{"formula": "SnZnMg6", "sg": "Amm2", "xc": "HSE06", "volume [Å³/atom]": 22}
{"formula": "Sr2GaAl", "sg": "R3m", "xc": "optB88-vdW", "volume [Å³/atom]": 35}
{"formula": "zincblende CaO", "xc": "PBEsol+D3(BJ)", "volume [Å³/atom]": 17, "experiment": "CaO (Fm-3m): volume = 13.92 Å³/atom (298 K, diffraction)"}
{"formula": "Mg3Hf2Ru", "sg": "P4/mmm", "xc": "r2SCAN+SOC", "volume [Å³/atom]": 20}